- BaCr0.5Co0.5P2O7 (P-1), random alloy: HSE06 computed band gap 3.44 eV
- (GaxY1−x)2O3 (x = 0.75) (C2/m, #12), randomly mixed alloy: HSE06 (remark: The cell didn't keep the structure that is given, since its atoms lie 0.33 Å (rms) from their sites, so its values are those of a distorted form) computed band gap 4.19 eV
- Sc2Te1.875S1.125 (Fddd, #70), randomly mixed alloy: HSE06 computed band gap 0.83 eV
- Y0.208La1.792O3 (Ia-3), random alloy: HSE06 computed band gap 4.95 eV
- calcium oxalate (CaC2O4) (Pmna, #53): r2SCAN computed band gap 3.59 eV
- ZnSn(Sb1−xAsx)2 (x = 0.104) (I-42d, #122), randomly mixed alloy: HSE06 computed band gap 0.51 eV
- Cu3Fe4V6O24 (P1, #1): r²SCAN+U computed band gap 1.18 eV
- AgInxGa1−xTe2 (x = 0.5) (I-42d, #122), randomly mixed alloy: HSE06 computed band gap 1.09 eV [experiment: AgIn0.5Ga0.5Te2 (alloy, I-42d): band gap 1.14 eV (film, optical absorption)]